{"compound": "ordered Cd0.5Zn0.5O", "space_group": "Pmc21", "system": "(010) slab, film 18.0 angstroms in thickness", "method": "DFT (PBEsol)", "E_vac − E_CBM [eV]": 5.32}
{"compound": "Ga3PAs2", "space_group": "P63mc", "system": "(10-10) slab, film 3.4 angstroms in thickness", "method": "DFT (PBEsol)", "E_vac − E_CBM [eV]": 3.55}
{"compound": "In3Ga3SeS2Te3", "system": "two-dimensional crystal", "method": "DFT (PBEsol)", "remark": "doubtful", "E_vac − E_CBM [eV]": 4.53}
{"compound": "pyrite-type SnO2", "space_group": "Pa-3", "system": "(001) surface, 10.2 Å film", "method": "DFT (PBEsol)", "E_vac − E_CBM [eV]": 6.72, "experiment": "SnO2 (P42/mnm): electron affinity 4.8 eV"}
{"compound": "rhombohedral bismuth triselenide", "space_group": "R-3m", "system": "two-dimensional crystal, 1L", "method": "r2SCAN+D3(BJ)", "E_vac − E_CBM [eV]": 4.93}
{"compound": "cuprite dicopper oxide", "system": "(111) slab, film 9.8 angstroms in thickness", "method": "HSEsol", "E_vac − E_CBM [eV]": 3.87, "experiment": "Cu2O (cuprite, Pn-3m): electron affinity 3.1 eV (300 K, approximate)"}
{"compound": "boron monoarsenide", "space_group": "P63/mmc", "system": "two-dimensional crystal, 1L", "method": "r2SCAN meta-GGA", "E_vac − E_CBM [eV]": 4.14}
{"compound": "MoSe2", "system": "sheet", "method": "DFT-LDA", "E_vac − E_CBM [eV]": 4.00}
{"compound": "low cristobalite (silicon dioxide)", "system": "(100) slab, film 10.2 angstroms in thickness", "method": "LAK", "E_vac − E_CBM [eV]": 4.81, "experiment": "SiO2 (amorphous): electron affinity 0.9 eV (298 K)"}
{"compound": "ZnSnAsP", "space_group": "Cc", "system": "(010) slab, film 4.1 angstroms in thickness", "method": "DFT (PBEsol)", "E_vac − E_CBM [eV]": 4.28}
{"compound": "aluminum trichloride", "space_group": "C2/m", "system": "two-dimensional crystal, 1L", "method": "PBE+D3(BJ)", "E_vac − E_CBM [eV]": 2.38}
{"compound": "PbCdTe2", "space_group": "R-3m", "system": "(11-20) slab, film 6.6 angstroms in thickness", "method": "DFT (PBEsol)", "E_vac − E_CBM [eV]": 4.56}
{"compound": "CsCl-type CsBr", "space_group": "Pm-3m", "system": "(110) surface, 15.0 Å film", "method": "DFT (PBE)", "E_vac − E_CBM [eV]": 1.19}
{"compound": "CsGaS2-mC16", "system": "(001) slab, film 5.5 angstroms in thickness", "method": "PBE+D3(BJ)", "E_vac − E_CBM [eV]": 2.18}
{"compound": "In3NPAs", "space_group": "P3m1", "system": "(11-20) surface, 8.0 Å film", "method": "DFT (PBEsol)", "E_vac − E_CBM [eV]": 4.50}
{"compound": "ordered WS1.5Se0.5", "space_group": "P2/m", "system": "two-dimensional crystal, 1L", "method": "DFT-LDA", "remark": "doubtful", "E_vac − E_CBM [eV]": 4.16}
{"compound": "InGaPSb", "space_group": "R3m", "system": "(11-20) surface, 8.5 Å film", "method": "DFT-LDA", "E_vac − E_CBM [eV]": 4.17}
{"compound": "GeSc2Te4", "space_group": "I-4m2", "system": "(100) slab, film 8.9 angstroms in thickness", "method": "DFT-LDA", "E_vac − E_CBM [eV]": 4.48}
{"compound": "orthorhombic tin(II) fluoride", "system": "(001) slab, film 8.2 angstroms in thickness", "method": "DFT (PBEsol)", "E_vac − E_CBM [eV]": 2.17}
{"compound": "3R-molybdenum(IV) telluride", "space_group": "R3m", "system": "two-dimensional crystal, 2L", "method": "PBE0@PBE", "remark": "doubtful", "E_vac − E_CBM [eV]": 3.27, "experiment": "MoTe2 (P63/mmc): electron affinity 4.14 eV (film, 5.6 nm, UPS valence edge combined with the Tauc gap)"}
{"compound": "c-boron monophosphide", "system": "(110) slab, film 16.0 angstroms in thickness", "method": "rev-vdW-DF2", "E_vac − E_CBM [eV]": 5.27}
{"compound": "rock-salt zinc(II) oxide", "system": "(001) slab, film 6.4 angstroms in thickness", "method": "DFT (PBEsol)", "E_vac − E_CBM [eV]": 4.43, "experiment": "ZnO (phase not stated): electron affinity 4.1 eV (from conduction band level)"}
{"compound": "diarsenic trisulfide", "system": "neutral sulfur vacancy defect (site 1 of 2) in a sheet, 30-atom simulation cell", "method": "HSE06 hybrid DFT", "E_vac − E_CBM [eV]": 3.96}
{"compound": "BiSbSTe2", "space_group": "Pm", "system": "(010) surface, 14.7 Å film", "method": "DFT (PBEsol)", "E_vac − E_CBM [eV]": 4.38}